NaInI$_4$ (sodium tetraiodoindate) (P3m1) by PBE+D3(BJ) -> volume 35 Å³ per atom [measured: NaInI4 (P21/c): volume 42.34 Å³/atom (diffraction)]
K$_4$Cl$_2$IBr (P2/m), superlattice with a 3 + 3 repeat by LDA -> average nearest-neighbor distance around Br (CN = 6) 3.206 Å, average nearest-neighbor distance around I (CN = 6) 3.333 Å
AlBNAs (P3m1) by MACE-MPA-0 (machine-learned potential) -> Voigt–Reuss–Hill shear modulus 67.00 GPa, Hill-averaged Young's modulus 169.1 GPa, c$_{11}$ 202.8 GPa, c$_{12}$ 78.28 GPa, c$_{13}$ 58.14 GPa, c$_{33}$ 275.3 GPa
SnSiC$_2$ (P$\bar{4}$m2) by PET-MAD-S 1.6 (machine-learned potential) -> volume 13 Å³ per atom
InGa$_2$P$_3$ (P3m1) by PW91 -> volume 23 Å³ per atom
Cs2Ta2Se3S3 (P3m1), 1 + 1 superlattice by PBE -> average electron effective mass 1.94 m0
KTlOSe (Pmm2) by PBE+D3 -> volume 28 Å³ per atom
PtPdGeSi (Pm) by MACE-MPA-0 (machine-learned potential) -> E$_f$ -0.6 eV atom⁻¹
Pd$_2$BiSn (P$\bar{6}$m2) by r2SCAN -> volume 21 Å³ per atom
InS (indium monosulfide), atomically thin sheet, bilayer, 180° twist, S on top of In by HSE06 -> VBM depth below vacuum 6.6 eV
Zn$_2$SSe (P3m1) by LDA -> hole effective mass m$_h$* harmonically averaged over directions 0.315 m0
Ti2Te2P, sheet by LDA (VWN) -> mean density of states in a window of roughly ±0.2 eV centred on E$_F$ 0.484 states/eV per atom
Pd$_2$SiGe (Pmc2$_1$), superlattice with a 1 + 1 repeat by PBE (remark: doubtful: it includes the strain energy of another functional's geometry) -> E$_f$ -0.5 eV atom⁻¹
WSTe, atomically thin sheet by HSE06 (remark: doubtful) -> CBM depth below vacuum 2.9 eV
CrFeN$_2$ (P3m1) by BLYP (remark: doubtful: it includes the strain energy of another functional's geometry) -> E$_f$ -0.4 eV atom⁻¹
Ga3AlN2P2 (Cm) by MACE-MPA-0 (machine-learned potential) -> Debye temperature from elastic wave velocities 410.0 K
ZrTiN2 (P4/mmm), 1 + 1 superlattice by PBEsol -> mean density of states in a window of roughly ±0.4 eV centred on E$_F$ 0.409 states/eV per atom
NbWMo (Fmm2) by SevenNet-l3i5 (machine-learned potential) -> volume 17 Å³ per atom
GaAlNAs (P3m1) by PBE -> E$_f$ -0.2 eV atom⁻¹
Sn$_2$S$_3$Se (P3m1) by optB88-vdW -> E$_f$ -0.4 eV atom⁻¹
Li$_3$PSe$_2$S$_2$ (P$\bar{4}$2m), superlattice with a 2 + 2 repeat by PBE -> volume 22 Å³ per atom
YAuZn (I4mm) by PW91 -> E$_f$ -0.6 eV atom⁻¹
InGaSSe, atomically thin sheet by HSE06@PBE -> calculated lowest direct band-gap energy E$_{dir}$ 2.190 eV
Ni$_2$Pt$_2$GeSi$_3$ (Pm), superlattice with a 1 + 1 repeat by LDA -> mean density of states in a window of roughly ±0.4 eV centred on E$_F$ 0.324 states/eV per atom
YBiO$_2$Cl$_2$ (P4mm), superlattice with a 1 + 1 repeat by WC -> average electron effective mass 0.28 m0
CoPdNi2 (P2/m) by PET-OMat-S (machine-learned potential) -> Voigt–Reuss–Hill shear modulus 86.07 GPa, Hill-averaged Young's modulus 221.8 GPa, ω$_{max}$(Γ) of the simulation cell 280.3 cm^-1
Li2BrCl (R-3m), 1 + 1 superlattice by PBE -> volume 19 Å³ per atom
MnBi$_2$Te$_4$, atomically thin sheet by r²SCAN+rVV10 -> CBM depth below vacuum 4.0 eV
HfTiO$_4$ (hafnium titanate) (Cmmm), superlattice with a 1 + 1 repeat by PBEsol -> calculated band gap 2.1 eV [measured: HfTiO4 (orthorhombic, Pbcn): optical gap 3.42 eV (film, annealed, indirect allowed transition, XPS Hf:Ti 0.38:0.62, optical absorption)]
YAl$_2$Ge$_2$ (P$\bar{3}$m1) by PET-OMat-S (machine-learned potential) -> volume 21 Å³ per atom [measured: volume 20.52 Å³/atom (diffraction)]
Pt (platinum) by PBEsol -> volume 15 Å³ per atom [measured: volume 15.08 Å³/atom (diffraction)]
Mo$_2$W$_2$S$_4$Se$_3$Te (Pm), superlattice with a 1 + 1 repeat by rev-vdW-DF2 -> volume 20 Å³ per atom